Simulation summary

the Ag-Zn-In compound Ag4ZnIn2 (C2/m) was studied in DFT (r2SCAN), where its cell volume per atom equals 19 Å³ per atom.
CoCuCrS4 (cobalt copper chromium sulfide) (P222) was studied in r2SCAN+rVV10 (remark: doubtful), where its cell volume per atom equals 20 Å³ per atom.
fergusonite lutetium orthoniobate was studied in MACE-MPA-0 (machine-learned potential), where its cell volume per atom equals 12 Å³ per atom.
Sc4AsTe4 (I4/m) was studied in BEEF-vdW, where its cell volume per atom equals 27 Å³ per atom.
the Ti-Ni-Al compound Ti3Ni2Al (P4/mmm) was studied in r2SCAN+rVV10, where its cell volume per atom equals 14 Å³ per atom.
Nb4Ru4C3N (I4mm) was studied in DFT (r2SCAN), where its cell volume per atom equals 12 Å³ per atom.
Within DFT (r2SCAN), Nb3TaC3 (niobium tantalum carbide) (Cmcm) is found to have a cell volume per atom of 13 Å³ per atom.
KAuBr3 (potassium gold bromide) (C2/m) was studied in DFT-PBEsol, where its cell volume per atom equals 31 Å³ per atom.
Within GAM, Mg4AgAu5InHg (P2/m) is found to have a cell volume per atom of 20 Å³ per atom.
the Ta-Pd-Al compound TaPd6Al (P4/mmm) was studied in DFT (r2SCAN), where its cell volume per atom equals 15 Å³ per atom.
the Ti-Ta-W-Mo compound Ti2TaW2Mo4 (C2/m) was studied in DFT-PBEsol, where its cell volume per atom equals 16 Å³ per atom.
the Sr-Ga compound Sr2Ga3 (Cmcm) was studied in r2SCAN+D3(BJ), where its cell volume per atom equals 27 Å³ per atom.
Ca2Mg2CuSe5 (calcium magnesium copper selenide) (Imm2) was studied in PET-MAD-S 1.6 (machine-learned potential), where its cell volume per atom equals 22 Å³ per atom.
MgHg2Se3 (magnesium mercury selenide) (Imm2) was studied in DFT (r2SCAN), where its cell volume per atom equals 28 Å³ per atom.
Si4SeS3 (C2) was studied in rVV10, where its cell volume per atom equals 25 Å³ per atom.
Within DFT (r2SCAN), the La-Y-Ir-Ga compound LaYIrGa (Amm2) is found to have a cell volume per atom of 24 Å³ per atom.
SnSi (tin silicide) (P63/mmc) was studied in DFT-PBEsol, where its cell volume per atom equals 27 Å³ per atom.
La4SbSe3 (Pmmm) was studied in PET-MAD-S 1.6 (machine-learned potential), where its cell volume per atom equals 30 Å³ per atom.
PdAu2Sn4 (C2/m) was studied in DFT-PBEsol, where its cell volume per atom equals 23 Å³ per atom.
Within DFT (r2SCAN), Zn7S3Te3Se (Cm) is found to have a cell volume per atom of 24 Å³ per atom.
Within DFT-PBEsol, the La-Zn compound La8Zn (I4/mmm) is found to have a cell volume per atom of 31 Å³ per atom.
Cd4SiGeSe8 (Amm2) was studied in DFT-PBEsol, where its cell volume per atom equals 27 Å³ per atom.
Ti6P2O (C2/m) was studied in DFT-PBEsol, where its cell volume per atom equals 13 Å³ per atom.
Hf5Ti3C8 (hafnium titanium carbide) (C2/m) was studied in PET-OMat-S (machine-learned potential), where its cell volume per atom equals 12 Å³ per atom.
the Ba-Zn-Sn-Pb compound Ba3Zn2SnPb3 (Cm) was studied in DFT-PBEsol, where its cell volume per atom equals 32 Å³ per atom.
Ag6BiPSe8 (F-43m) was studied in PET-OMAD-S (machine-learned potential), where its cell volume per atom equals 26 Å³ per atom.
Within DFT-PBEsol, the Zr-Nb-Fe-Co compound ZrNbFe2Co2 (Imm2) is found to have a cell volume per atom of 13 Å³ per atom.
Within PET-OMAD-S (machine-learned potential), In5CP3N (Cm) is found to have a cell volume per atom of 18 Å³ per atom.
Within DFT (LDA), YBiSb4O8BrCl (I4mm) is found to have a cell volume per atom of 16 Å³ per atom.
D024 ZrPd3 (P63/mmc) was studied in PET-OMat-S (machine-learned potential), where its cell volume per atom equals 16 Å³ per atom. Measurements on it find a volume of 15.74 Å³/atom (diffraction).
vacancy-ordered double perovskite Rb2ZrCl6 (Fm-3m) was studied in DFT (LDA), where its cell volume per atom equals 26 Å³ per atom. In the lab, it shows a volume of 29.29 Å³/atom (diffraction).
CsFe2SbP (Cmcm) was studied in PET-OMat-S (machine-learned potential), where its cell volume per atom equals 24 Å³ per atom.